Simulation summary

## CdHgSe2 (P3m1, no. 156), ε_[1-100] = +0.75%, uniaxial
DFT (PBE) results
mean atomic volume: 30.4 Å³ per atom

## O7WZn4 (F-43m, no. 216), -2% isotropic strain within the (111) plane
DFT-LDA results
cell length a: 8.352 Å
volumetric mass density: 6.362 g/cc
avg. NN distance rNN: 1.881 Å
d_min(O–first shell): 1.853 Å
maximum first-shell bond length around oxygen: 1.918 Å
relative change in the (111) interplanar spacing: 2.168 %

## MoSi4Ti3 (Pm, no. 6), ε_[010] = +2%, uniaxial
DFT (PBE) results
DOS within ~0.2 eV of EF: 0.665 states/eV per atom
strain energy: 3.024 meV atom⁻¹
σ_uniaxial (tensile > 0): 3.119 GPa

## B8LaThW2 (Amm2, no. 38), -0.75% isotropic strain within the (001) plane
DFT (r2SCAN) results
computed band gap: 0.00 eV

## Ge2S3Se5Sn2, two-dimensional structure, -1.2% in-plane biaxial strain
DFT-LDA results
remark: doubtful: the gap is so narrow that the bands may be inverted
direction-averaged hole mass mh (harmonic mean): 0.334 m_0

## caesium nickel chloride (P63/mmc, no. 194), ε_[0001] = +1.2%, uniaxial
DFT (r2SCAN) results
cell length a: 7.199 Å
c: 5.999 Å
volumetric mass density: 3.675 g/cc
avg. NN distance rNN: 2.651 Å
d_min(Cl–first shell): 2.413 Å
maximum first-shell bond length around chlorine: 2.413 Å
measured: unstrained CsNiCl3 (P63/mmc): a = 7.176, c = 5.917 Å (295 K, powder X-ray diffraction)

## caesium lead fluoride (Pm-3m, no. 221), at the lattice parameters of CsCaF3
DFT (PBEsol) results
direction-averaged hole mass mh (harmonic mean): 0.190 m_0

## AlAs3In3P (R3m, no. 160)
PET-OMat-S (machine-learned potential) results
mean atomic volume: 27.2 Å³ per atom

## Ba2LaSbO6 (R-3)
GW (G0W0 from PBE) results
computed minimum direct band gap: 5.580 eV

## O6SnSr2Ti (P4/mmm, no. 123)
SevenNet-l3i5 (machine-learned potential) results
mean atomic volume: 13.1 Å³ per atom

## BaFe2O6Pb (P4/mmm, no. 123)
PET-OMat-S (machine-learned potential) results
remark: without LO-TO splitting
highest Γ-point phonon frequency: 474 cm-1

## AsGa4PSb2 (P-42m, no. 111)
PET-MAD-S 1.6 (machine-learned potential) results
remark: without LO-TO splitting
highest Γ-point phonon frequency: 313 cm-1

## O2PtZn (P4/nmm, no. 129)
SCAN results
remark: doubtful
conduction-band effective mass: 0.26 m_0

## GeSi7 (Pm), -1.2% uniaxial strain along [001]
GFN1-xTB (tight binding) results
lowest q = 0 optical phonon frequency ν_opt (minus sign if imaginary): 72.81 cm-1

## HfNbO8Zr2 (R-3m, no. 166), at 7.5 gigapascals
DFT (PBEsol) results
dilatation ΔV/V: -2.643 %

## Bi2Se3O10 (C2/c), -3.6% biaxial strain in the (001) plane, other dimensions held
PET-MAD-S 1.6 (machine-learned potential) results
strain energy: 10.79 meV atom⁻¹
mean in-plane normal stress in the tension-positive convention: -3.655 GPa

## Mo6LiS8 (R-3)
PET-OMat-S (machine-learned potential) results
mean atomic volume: 18.4 Å³ per atom

## Hg2SeTe (P3m1)
PET-MAD-S 1.6 (machine-learned potential) results
lowest q = 0 optical phonon frequency ν_opt (minus sign if imaginary): 18.76 cm-1

## AsGa3Sb2 (P3m1, no. 156)
SevenNet-0 (machine-learned potential) results
E_form: -0.19 eV per atom

## CuGa2InO4 (P-6m2, no. 187)
SevenNet-l3i5+D3(BJ) (machine-learned potential) results
compression modulus: 122 GPa

## O4TiV (I-4m2, no. 119), +2.4% isotropic strain within the (001) plane
DFT (PBE) results
cell length a: 3.862 Å
c: 9.257 Å
volumetric mass density: 3.916 g/cc
avg. NN distance rNN: 1.946 Å
d_min(O–first shell): 1.931 Å
maximum first-shell bond length around oxygen: 1.994 Å

## HfO8Si2Sn (I-4m2, no. 119)
DFT-LDA results
computed minimum direct band gap: 2.276 eV

## GePdPtSi (P21/m, no. 11), +0.5% isotropic strain within the (100) plane
DFT (r2SCAN) results
mean atomic volume: 15.8 Å³ per atom

## PtZnZr2 (P4mm, no. 99)
DFT-LDA results
remark: doubtful: it includes the strain energy of another functional's geometry
E_form: -0.53 eV per atom